First-principles data

* CuPt-ordered Ga2PAs (R3m), (11-20) surface, 5.9 Å film: HSE06@PBE calculated band gap 0.86 eV; vs lab value: bulk GaP0.5As0.5 (alloy, F-43m): band gap 2.05 eV
* Pb3C2Ge (P3m1), (11-20) surface, 4.0 Å film: PBE mean distance to the nearest neighbour 2.312 Å, distance between the film's outermost nuclei 3.368 Å, shortest distance between two atoms 2.201 Å
* LiMn2InTe4 (I-42m), neutral indium-on-manganese antisite, supercell size: 32 atoms: r²SCAN (remark: doubtful: the moment doesn't fit the electron count, so bands are partly filled on this k-mesh) calculated widest gap near the Fermi level 1.135 eV, calculated gap between filled and empty levels 0.000 eV
* ordered Ge0.5Si2Sn0.5C2 (Cm), neutral vacancy on the carbon sublattice (site 1 of 4), supercell size: 30 atoms: BLYP density of states within about 0.4 eV of the Fermi level 0.189 states/eV per atom
* CoCuAl2 (P4/mmm): r²SCAN density of states within about 0.4 eV of the Fermi level 0.282 states/eV per atom, spin polarisation near the Fermi level 3.78 %, largest spin moment on one atom 0.734 μB
* CdIn2Se4 (P-42m): r²SCAN volume 29.2 Å³/atom
* Nb2CIn MAX phase, substitutional molybdenum impurity at the niobium site, 1 in every 16 substituted: r²SCAN lattice constant a 3.179 Å, lattice constant c 14.40 Å, mean distance from the doped site to its 3 nearest neighbours 2.157 Å, change in volume per atom -0.591 %
* CaRuO3 (I4/mcm): PBEsol net magnetic moment 0.07 μB/atom
* ordered WTaS1.5Te0.5Se2 (P3m1): LDA calculated band gap 0.00 eV
* Cu2GaInO4 (P-3m1), (11-20) surface, 4.7 Å film: PBEsol surface energy 0.95 J/m2
* CeB6 (Pm-3m), substitutional neodymium impurity at the cerium site, 1 in every 4 substituted: PBE (remark: doubtful) spin polarisation near the Fermi level 59.10 %, net spin moment of the cell 5.127 μB
* TiNbO4, film, in (100) orientation,, ~10 Å slab cut parallel to the {110} planes of the tetragonal parent structure: PBEsol density of states within about 0.2 eV of the Fermi level 0.444 states/eV per atom
* Li3Mo2AlO6 (C2/m), (100)-oriented surface, 13.5 Å thick film: LDA work function 4.35 eV
* AuBe (P213), (001) surface, 7.0 Å film: RPBE calculated band gap 0.00 eV; vs lab value: bulk AuBe (P213): band gap 0 eV (a metal, no gap)
* CdSnSbBi (R3m): PBEsol formation energy 0.06 eV/atom
* L10 NiFe, (110)-oriented surface, 10.7 Å thick film: PBE work function 4.58 eV
* Bi4O4TeSe (Cmmm): PBE (remark: doubtful: the gap is so narrow that the bands may be crossed or inverted) calculated band gap 0.12 eV
* Zn2SSe (Cm), (010) surface, 5.8 Å film: LDA ionization energy 6.12 eV
* AuBeSb (Cmc2_1), neutral vacancy on the gold sublattice, 24-atom host supercell, chemical potentials taken from the elemental phases: PBEsol formation energy 0.14 eV
* GaAl4P5 (I-4), (100) surface, 13.1 Å film: HSE06@PBE calculated band gap 1.49 eV
* Fe (Fm-3m): PET-OMat-S (machine-learned potential) shear modulus (Hill average) 99.82 GPa, Young's modulus (Hill average) 229.0 GPa, elastic constant C11 168.0 GPa, elastic constant C12 78.18 GPa, elastic constant C44 169.0 GPa, Poisson's ratio (Hill average) 0.147; vs lab value: Fe (α, Im-3m): shear modulus 81.4 GPa, Young's modulus 200 GPa, Poisson's ratio 0.29 (298 K)
* TiS2 (P6_3/mmc), two-dimensional crystal, N = 2 layers: LDA calculated band gap 0.22 eV; vs lab value: TiS2 (P-3m1): band gap 1.0 eV (film, 1 layer, ARPES)
* WMoTe4 (Pm), Sb substituting for Te (site 4 of 8), 1 in 16: PET-OMat-S (machine-learned potential) (remark: doubtful: it includes the strain energy of another functional's geometry) substitution energy 0.96 eV
* Nb3SbO10 (Cm): SevenNet-0 (machine-learned potential) shear modulus (Hill average) 28.18 GPa, Young's modulus (Hill average) 76.53 GPa, highest zone-centre vibration of the computed cell 894.0 cm⁻¹, energy of mixing from Sb2O5 and Nb2O5 in the Cmcm structure 13.74 meV/atom, Poisson's ratio (Hill average) 0.358, longitudinal speed of sound in a polycrystal 5.332 km/s